Calculated properties

[DFT (PBE)] ordered Mg₀.₅Zn₀.₅S₀.₅Se₀.₅ (space group P3m1, trigonal), Sb dopant on a S site (next to 4 Zn), 1 out of 12: lattice constant a = 4.051 Å, lattice constant c = 20.07 Å, mean distance from the doped site to its 4 nearest neighbours = 2.616 Å, change in volume per atom = 1.675 %
[DFT (PBE)] ε-titanium monoxide: lattice constant a = 5.023 Å, lattice constant c = 2.876 Å [experiment: a = 4.994, c = 2.877 Å (single crystal, X-ray diffraction)]
[DFT (PBEsol)] titanium platinum silicide TiPtSi₂ (space group Pmn2₁, orthorhombic): lattice constant a = 4.026 Å, lattice constant b = 5.575 Å, lattice constant c = 5.071 Å, density = 8.726 g/cm³, mean distance to the nearest neighbour = 2.544 Å, shortest distance between two atoms = 2.524 Å
[PBE+D3(BJ)] tantalum tin selenide TaSnSe₄ (space group C2/m, monoclinic): lattice constant a = 13.60 Å, lattice constant b = 3.628 Å, lattice constant c = 12.99 Å, density = 7.265 g/cm³, mean distance to the nearest neighbour = 2.638 Å, β of the conventional cell = 118.7 °
[DFT (PBE)] ordered In₀.₂Ga₀.₈As (space group Cm, monoclinic), Sb dopant on an As site (site 2 of 5), 1 out of 15: lattice constant a = 7.197 Å, lattice constant b = 4.157 Å, lattice constant c = 17.21 Å, mean distance from the doped site to its 4 nearest neighbours = 2.721 Å, change in volume per atom = 1.498 %
[DFT (PBE)] Zr₂CN (space group R3̄m, rhombohedral), B dopant on a C site, 25% B doping: lattice constant a = 3.308 Å, lattice constant c = 16.21 Å, mean distance from the doped site to its 6 nearest neighbours = 2.350 Å, change in volume per atom = 1.436 %
[DFT (PBE)] TiTaAl₄ intermetallic (space group Amm2, orthorhombic), Sc dopant on a Ta site, 1 out of 6: lattice constant a = 4.017 Å, lattice constant b = 3.943 Å, lattice constant c = 12.27 Å, mean distance from the doped site to its 12 nearest neighbours = 2.881 Å, change in volume per atom = 0.857 %
[DFT (PBEsol)] Cd4SSe3 (space group Pm): lattice constant a = 6.934 Å, lattice constant b = 4.250 Å, lattice constant c = 7.362 Å, β of the conventional cell = 90.03 °
[DFT (PBEsol)] titanium aluminum silicide Ti₄AlSi₃ (space group I4/mmm, tetragonal), Ta dopant on a Ti site, 25% Ta doping: lattice constant a = 5.526 Å, lattice constant c = 7.752 Å, mean distance from the doped site to its 12 nearest neighbours = 2.755 Å, change in volume per atom = 2.164 %
[DFT (PBE)] MgZn2S2Se (space group P3m1), P substituting for Se, under +1.5% of biaxial strain in the (0001) plane (on the ordered crystal's own axes), 1 in 4: lattice constant a = 4.040 Å, lattice constant c = 9.643 Å, mean distance from the doped site to its 4 nearest neighbours = 2.370 Å, change in volume per atom = -0.014 %
[DFT (PBEsol)] zinc-blende CdTe (space group F-43m), Mn substituting for Cd, 1 in 16: lattice constant a = 6.478 Å, mean distance from the doped site to its 4 nearest neighbours = 2.688 Å, change in volume per atom = -0.881 %
[DFT (PBEsol)] TiHfCN (space group R3m, rhombohedral): lattice constant a = 3.125 Å, lattice constant c = 15.26 Å
[DFT (PBE)] palladium nickel arsenide PdNiAs (space group P31m, trigonal): lattice constant a = 6.240 Å, lattice constant c = 3.783 Å
[DFT (PBEsol)] GeBi2Te4, sheet: lattice constant a = 4.256 Å, height between the outermost atoms = 11.11 Å
[DFT (PBE)] hafnium antimonide Hf₃Sb (space group P6₃/mmc, hexagonal), Ga dopant on a Sb site, 1 out of 6: lattice constant a = 6.210 Å, lattice constant c = 5.113 Å, mean distance from the doped site to its 12 nearest neighbours = 3.076 Å, change in volume per atom = -1.061 %
[DFT (PBEsol)] lithium cobalt arsenide LiCoAs (space group P4/nmm, tetragonal): lattice constant a = 3.691 Å, lattice constant c = 6.067 Å
[DFT (PBEsol)] magnesium telluride (space group I4/mmm, tetragonal), Sb dopant on a Mg site, 6.25% Sb-doped, under +1.5% (001) epitaxial strain: lattice constant a = 4.239 Å, lattice constant c = 5.895 Å, mean distance from the doped site to its 6 nearest neighbours = 3.019 Å, change in volume per atom = 0.565 %
[DFT (PBE)] HgZn₅S₅Te (space group P3m1, trigonal): lattice constant a = 3.960 Å, lattice constant c = 19.93 Å
[DFT (PBEsol)] magnesium zinc oxide MgZn₅O₆ (space group P3m1, trigonal): lattice constant a = 3.247 Å, lattice constant c = 15.59 Å
[DFT (PBE)] CrB-type strontium monosilicide (space group Cmcm, orthorhombic): lattice constant a = 4.819 Å, lattice constant b = 11.40 Å, lattice constant c = 4.052 Å, density = 3.452 g/cm³, mean distance to the nearest neighbour = 2.880 Å, shortest distance between two atoms = 2.497 Å [experiment: a = 4.83, b = 11.33, c = 4.04 Å (diffraction, on the paper's own axes), density 3.47 g/cm³ (CrB type (CaSi isotype), single crystal, X-ray density)]
[DFT (LDA)] nickel platinum fluoride NiPtF₆ (space group R3̄, rhombohedral): lattice constant a = 4.763 Å, lattice constant c = 13.46 Å [experiment: a = 4.93, c = 13.68 Å (diffraction)]
[DFT (PBE)] vanadium tungsten nitride VWN₂ (space group P6̄m2, hexagonal), O dopant on a N site, 5.56% O doping: lattice constant a = 2.831 Å, lattice constant c = 5.530 Å, mean distance from the doped site to its 6 nearest neighbours = 2.177 Å, change in volume per atom = 0.327 %
[DFT (PBE)] GeSi₂N₄ (space group I4̄2d, tetragonal), Se dopant on a N site, 1 out of 16: lattice constant a = 6.688 Å, lattice constant c = 6.899 Å, mean distance from the doped site to its 3 nearest neighbours = 2.307 Å, change in volume per atom = 6.360 %
[DFT (PBE)] SnSi₂CGe₂ (space group Cm, monoclinic): lattice constant a = 12.69 Å, lattice constant b = 3.690 Å, lattice constant c = 5.458 Å, density = 4.746 g/cm³, mean distance to the nearest neighbour = 2.155 Å, β of the conventional cell = 114.6 °
[DFT (PBEsol)] ordered Sn₀.₅Ge₀.₅O₂ (space group P4̄2₁m, tetragonal), Ta dopant on a Sn site, 1 out of 4: lattice constant a = 4.610 Å, lattice constant c = 6.144 Å, mean distance from the doped site to its 6 nearest neighbours = 2.006 Å, change in volume per atom = 1.147 %
[DFT (PBEsol)] Cu2CoSnS4 (space group I-42m): lattice constant a = 5.317 Å, lattice constant c = 10.52 Å [experiment: a = 5.399 Å (tetragonal)]
[PBE+D3(BJ)] ordered Zr₀.₅Ti₀.₅SSe (space group P3m1, trigonal), Br dopant on a Se site (next to 3 Zr), doped at 1 in 8, biaxially strained by -3% in the (0001) plane: lattice constant a = 3.456 Å, lattice constant c = 11.85 Å, mean distance from the doped site to its 3 nearest neighbours = 2.728 Å, change in volume per atom = 0.669 %
[DFT (PBEsol)] NaH₄AsO₅ (space group P2₁/m, monoclinic): lattice constant a = 5.448 Å, lattice constant b = 7.083 Å, lattice constant c = 5.885 Å, density = 2.667 g/cm³, mean distance to the nearest neighbour = 1.308 Å, β of the conventional cell = 93.60 ° [experiment: NaH4AsO5 (phase not stated): density 2530 kg/m³ (298 K)]
[DFT (LDA)] layered α-lithium aluminate, Cd dopant on a Li site, 1 out of 16: lattice constant a = 2.802 Å, lattice constant c = 14.43 Å, mean distance from the doped site to its 6 nearest neighbours = 2.270 Å, change in volume per atom = 5.042 %
[DFT (r2SCAN)] gallium aluminum arsenide Ga₄Al₃As₇ (space group R3m, rhombohedral), Si dopant on an Al site (site 2 of 3), 1 out of 9: lattice constant a = 4.018 Å, lattice constant c = 68.60 Å, mean distance from the doped site to its 4 nearest neighbours = 2.406 Å, change in volume per atom = 0.034 %
[PBE+D3(BJ)] niobium diselenide (space group P6₃/mmc, hexagonal): lattice constant a = 3.423 Å, lattice constant c = 12.57 Å, density = 6.530 g/cm³, mean distance to the nearest neighbour = 2.594 Å, mean spacing of the layers = 6.286 Å [experiment: a = 3.45 Å (2H), density 6.25 g/cm³]
[DFT (PBEsol)] aphthitalite (K₁.₅Na₀.₅SO₄), Rb dopant on a K site (20-fold site), 1 out of 9: lattice constant a = 5.686 Å, lattice constant c = 7.332 Å, mean distance from the doped site to its nearest neighbour = 2.675 Å, change in volume per atom = 1.190 %